We ran GGA-PBEsol on Hf2MoAg (space group P4/mmm) and found that its min. optical phonon freq. at Γ (imag. as negative) is 82.81 1/cm.

We ran r²SCAN on Cu2Al3 (space group P-3m1) and found that its volume is 15 Å³/atom.

When CdZnSeTe (space group P3m1) is calculated with DFT-LDA (remark: doubtful: it includes the strain energy of another functional's geometry), the heat of formation is -0.4 eV atom⁻¹.

We ran r²SCAN+rVV10 on TlPbFCl2 (space group P21/m) and found that its average Pb-site bond length (first coordination sphere) is 2.181 Å.

When YNbP2 (space group R-3m) (lattice parameters set to YHfP2 values) is calculated with WC, the calculated band gap is 0.0 eV.

We ran r²SCAN on ordered Zr0.5Ti0.5Zn2 (space group F-43m) and found that its cell length a is 7.222 Å, its density is 7.064 g/cm^3 and its avg. NN distance r_NN is 2.698 Å.

When A15 Nb3Sn (uniaxially strained by -0.8% along [001]) is calculated with r²SCAN+D3(BJ)-ATM, the calculated band gap is 0.0 eV. Experiment gives unstrained Nb3Sn (A15, Pm-3n) a band gap of 0 eV (a metal, no gap).

When HfSeTe (space group P3m1) ((0001) biaxial strain, ε = +2%) is calculated with SCAN+rVV10, the volume is 29 Å³/atom.

We ran r²SCAN on Rb2GeCl5Br (space group I4mm) and found that its heat of formation is -1.6 eV atom⁻¹.

When AgCd2AlTe4 (space group I-42m) is calculated with r²SCAN, the cell length a is 6.468 Å, the unit cell dimension c is 12.60 Å, the density is 5.481 g/cm^3, the avg. NN distance r_NN is 2.707 Å, the shortest bond length from Te to its first coordination sphere is 2.636 Å and the maximum first-shell Te–neighbour separation r_max is 2.834 Å.

We ran r²SCAN on ordered In0.75Ga0.25As (space group P-4m2) ((110) biaxial strain, ε = +0.75%) (remark: doubtful: the gap is so narrow that the bands may be crossed or inverted) and found that its calculated lowest direct bandgap is 0.071 eV. In the lab, unstrained In0.75Ga0.25As (alloy, F-43m) shows a band gap of 0.57 eV (12 K, band-to-band photoluminescence peak).

When Cd3Hg3S2Se4 (space group P-3m1) is calculated with DFT-LDA, the density of states within about 0.4 eV of the Fermi energy is 0.361 states/eV per atom.

When Ca2Cu4Te3Se (space group Cm) is calculated with mBJ, the effective mass of electrons is 0.29 m0.

When Rb2TiCl4Br2 (space group I4/mmm) is calculated with HSE, the cell length a is 7.317 Å, the unit cell dimension c is 10.42 Å, the density is 3.099 g/cm^3, the avg. NN distance r_NN is 2.670 Å, the shortest bond length from Cl to its first coordination sphere is 2.332 Å and the maximum first-shell Cl–neighbour separation r_max is 2.332 Å.

We ran PET-OMat-S (machine-learned potential) on Ta3Nb3As3Sb2P (space group C2) and found that its volume is 19 Å³/atom.

We ran GGA-PBEsol on Ni4Zn3Al (space group I4/mmm) and found that its density of states within about 0.2 eV of the Fermi energy is 0.357 states/eV per atom, its arithmetic mean of the Voigt and Reuss shear moduli is 75.73 GPa, its E_VRH is 198.2 GPa, its second-order elastic constant C11 is 256.6 GPa, its second-order elastic constant C12 is 108.3 GPa and its second-order elastic constant C13 is 154.1 GPa.